DFT results

[AM05] Pd8Li (I4/mmm, no. 139): density of states within about 0.2 eV of the Fermi energy = 1.349 states/eV per atom
[optB88-vdW] SrAgAl3Ga3 (P4mm), -0.5% biaxial strain in the (100) plane (remark: doubtful): density of states within about 0.2 eV of the Fermi energy = 0.236 states/eV per atom
[HSE06 hybrid DFT] ordered In0.75Ga0.25As (I4/mmm, no. 139): density of states within about 0.2 eV of the Fermi energy = 0.513 states/eV per atom
[vdW-DF2] bcc W: density of states within about 0.2 eV of the Fermi energy = 0.492 states/eV per atom, ⟨vF⟩ = 7.483 10⁵ m/s, Hill-averaged shear modulus GH = 129.7 GPa, Young's modulus (Voigt–Reuss–Hill average) = 335.1 GPa, C11 = 448.7 GPa, C12 = 177.9 GPa; vs experimental value: shear modulus 150 GPa, Young's modulus 407 GPa (bcc, 293 K), C11 533 GPa (bcc), C12 199 GPa (single crystal, 298 K)
[optPBE-vdW] ordered VCl0.5I2.5 (Amm2, no. 38): density of states within about 0.2 eV of the Fermi energy = 0.657 states/eV per atom, spin polarization near the Fermi level = 99.57 %, largest local spin magnetic moment μ_spin = 1.928 μB
[DFT (PBEsol)] Y2NbCu6 (P6/mmm, no. 191): density of states within about 0.2 eV of the Fermi energy = 0.640 states/eV per atom, Hill-averaged shear modulus GH = 44.00 GPa, Young's modulus (Voigt–Reuss–Hill average) = 116.8 GPa, C11 = 200.8 GPa, C12 = 109.6 GPa, C13 = 73.93 GPa
[DFT (PBEsol)] Mg5Zn (Amm2, no. 38): density of states within about 0.2 eV of the Fermi energy = 0.353 states/eV per atom
[HISS+SOC] Ta2Pd3Au4 (C2/m, no. 12): density of states within about 0.2 eV of the Fermi energy = 0.296 states/eV per atom
[r2SCAN meta-GGA] MgPd5Sn (P4/mmm, no. 123): density of states within about 0.2 eV of the Fermi energy = 0.554 states/eV per atom
[MS-PBEl] Co4N (Pm-3m), -2% uniaxial strain along [001]: density of states within about 0.2 eV of the Fermi energy = 0.758 states/eV per atom, spin polarization near the Fermi level = -69.05 %, largest local spin magnetic moment μ_spin = 2.041 μB; vs experimental value: Co4N (Pm-3m): ordered moment 1.48 μB (film, for Co, 300 K, XMCD)
[r2SCAN meta-GGA] Ti4VSn3 (I4/mmm, no. 139): density of states within about 0.2 eV of the Fermi energy = 0.663 states/eV per atom, spin polarization near the Fermi level = 14.13 %, Hill-averaged shear modulus GH = 45.63 GPa, Young's modulus (Voigt–Reuss–Hill average) = 120.1 GPa, C11 = 143.0 GPa, C12 = 116.9 GPa
[r2SCAN meta-GGA] Ir3B2 (Imma, no. 74), ε_[001] = -1.5%, uniaxial: density of states within about 0.2 eV of the Fermi energy = 0.339 states/eV per atom, strain energy per atom = 3.958 meV/atom, longitudinal stress in uniaxial tension (+) or compression (−) = -6.966 GPa
[HSEsol] PtPdZnGa (P4mm, no. 99), fixed PtPdAgGa cell: density of states within about 0.2 eV of the Fermi energy = 0.231 states/eV per atom, ⟨vF⟩ = 9.178 10⁵ m/s
[SG4] WN (P6_3mc, no. 186): density of states within about 0.2 eV of the Fermi energy = 0.689 states/eV per atom, ⟨vF⟩ = 3.945 10⁵ m/s, energy difference ΔE with respect to the Pnma phase = 192.8 meV/atom
[HSE06 hybrid DFT] A15 V3Pt: density of states within about 0.2 eV of the Fermi energy = 1.028 states/eV per atom, Hill-averaged shear modulus GH = 122.8 GPa, Young's modulus (Voigt–Reuss–Hill average) = 316.6 GPa, C11 = 476.5 GPa, C12 = 136.4 GPa, C44 = 98.61 GPa
[r2SCAN meta-GGA] IrPtNi3Al5 (P4mm): density of states within about 0.2 eV of the Fermi energy = 0.326 states/eV per atom
[N12] Ir4Fe (R-3m, no. 166): density of states within about 0.2 eV of the Fermi energy = 1.078 states/eV per atom, spin polarization near the Fermi level = -3.96 %, largest local spin magnetic moment μ_spin = 2.252 μB
[HSE06 hybrid DFT] Co3Ni4Pd (P2/m, no. 10): density of states within about 0.2 eV of the Fermi energy = 0.245 states/eV per atom, spin polarization near the Fermi level = -7.62 %, largest local spin magnetic moment μ_spin = 2.184 μB
[HSE06 hybrid DFT] ordered Ge1.5Si1.5C (Pm, no. 6), biaxial ε∥ = +1%, (001) plane: density of states within about 0.2 eV of the Fermi energy = 0.067 states/eV per atom
[DFT (PBEsol)] Y2Pt2In (P4/mbm) (remark: doubtful): density of states within about 0.2 eV of the Fermi energy = 0.528 states/eV per atom
[r2SCAN meta-GGA] Cu6InSn (P-6m2), +1.5% biaxial strain in the (0001) plane: density of states within about 0.2 eV of the Fermi energy = 0.300 states/eV per atom, strain energy per atom = 3.103 meV/atom, avg. in-plane stress (+ = tension) = 2.550 GPa
[LDA (VWN)] InMn2Rh3 (P4/mmm), -0.8% uniaxial strain along [001]: density of states within about 0.2 eV of the Fermi energy = 0.629 states/eV per atom, spin polarization near the Fermi level = 75.16 %, largest local spin magnetic moment μ_spin = 3.355 μB
[r²SCAN+SOC] MgMnRh2 (Fm-3m, no. 225), fixed MgTaRh2 cell: density of states within about 0.2 eV of the Fermi energy = 0.885 states/eV per atom, largest local spin magnetic moment μ_spin = 3.991 μB, maximum absolute site-resolved orbital moment m_orb = 0.021 μB
[WC] Sr4Rh2Au2CN (I4/mmm, no. 139): density of states within about 0.2 eV of the Fermi energy = 0.305 states/eV per atom
[HSE06 hybrid DFT] Zr3O (P6_322, no. 182): density of states within about 0.2 eV of the Fermi energy = 0.432 states/eV per atom
[LDA+SOC] SiPd2 (I4/mmm, no. 139), applied [100]–[001] shear of +3.38%: density of states within about 0.2 eV of the Fermi energy = 0.362 states/eV per atom
[HSE06 hybrid DFT] Nb4Li3 (P6/mmm, no. 191): density of states within about 0.2 eV of the Fermi energy = 0.794 states/eV per atom
[r2SCAN meta-GGA] Mg2Sc6O (Fm-3m), -4.5% biaxial strain in the (110) plane, other dimensions held: density of states within about 0.2 eV of the Fermi energy = 0.883 states/eV per atom, strain energy per atom = 48.04 meV/atom, avg. in-plane stress (+ = tension) = -9.051 GPa
[r2SCAN meta-GGA] La4IrRh3Au2 (Cm), +0.75% uniaxial strain along [100]: density of states within about 0.2 eV of the Fermi energy = 0.658 states/eV per atom, strain energy per atom = 0.275 meV/atom, longitudinal stress in uniaxial tension (+) or compression (−) = 0.469 GPa
[DFT (PBEsol)] TiPtNi2Si4 (Pm, no. 6): density of states within about 0.2 eV of the Fermi energy = 0.578 states/eV per atom
[OFR2] TaTiSi (P-62m, no. 189): density of states within about 0.2 eV of the Fermi energy = 0.819 states/eV per atom
[PBEsol+SOC] rocksalt CoO, +1.6% biaxial (110) strain at constant perpendicular cell length (remark: not the ground state): density of states within about 0.2 eV of the Fermi energy = 1.978 states/eV per atom, largest local spin magnetic moment μ_spin = 2.471 μB, maximum absolute site-resolved orbital moment m_orb = 0.179 μB; vs experimental value: unstrained CoO (rock salt, Fm-3m): ordered moment 3.8 μB (for Co)